Computed values

Formula & Symmetry & System & Theory & Remark & Result & experiment \\
\hline
Ga$_2$Ni$_3$Ti$_3$B & Amm2, orthorhombic & +2% biaxial strain parallel to (001) & SevenNet-l3i5 (machine-learned potential) & doubtful: it relaxed to a cell whose proportions differ from the given one's by over 8% & total energy per atom referenced to zero strain 5.054 meV per atom; mean in-plane normal stress in the tension-positive convention 3.017 GPa & - \\
Ge2SbGaTe5 & P3m1 & P3m1 order with 10% unlike pairs & rev-vdW-DF2 & - & E$_f$ -0.11 eV/atom & - \\
SnGe$_2$Te$_3$ & P4/mmm, tetragonal & - & SevenNet-0 (machine-learned potential) & - & E$_f$ -0.16 eV/atom & - \\
barium titanate & C222$_1$, orthorhombic & - & DFT-PBE & - & lattice parameter a 5.852 Å; length of lattice vector b 10.01 Å; c 14.14 Å; mass density 5.610 g/cm3; nearest-neighbor distance averaged over all atoms 2.086 Å; minimum nearest-neighbour distance for Ti 1.856 Å & BaTiO3 (perovskite, P4mm): density = 6.02 g/cm³ \\
cobalt(II) selenide & P6$_3$/mmc, hexagonal & at 4 GPa & PET-OMat-S (machine-learned potential) & - & V/N 14.2 Å³/atom & CoSe (P63/mmc) at ambient pressure: volume = 15.12 Å³/atom (diffraction) \\
Na2CaSiO4 & I-42m & - & DFT-PBEsol & - & hole conductivity effective mass (directional harmonic mean) 3.691 m₀ & - \\
SnCdO$_2$ & P4mm, tetragonal & - & DFT (LDA) & - & V/N 16.2 Å³/atom & - \\
Ni$_7$IrGe$_2$Si$_6$ & Pm, monoclinic & +3% biaxial strain parallel to (001) & DFT-PBEsol & - & density of states within about 0.4 eV of the Fermi energy 0.309 states/eV per atom & - \\
TiSn$_3$S$_5$Se$_3$ & P3m1, trigonal & - & HSEsol & - & computed band-gap energy 0.99 eV & - \\
Ga3PAsSb & P3m1 & - & PBE+D3 & - & V/N 24.5 Å³/atom & - \\
Sn$_4$CdS$_2$Te$_3$ & I4mm, tetragonal & at 1 GPa & DFT (LDA) & - & V/N 26.7 Å³/atom & - \\
Mg3HgO4 & Cm & - & DFT (LDA) & - & E$_f$ -2.45 eV/atom & - \\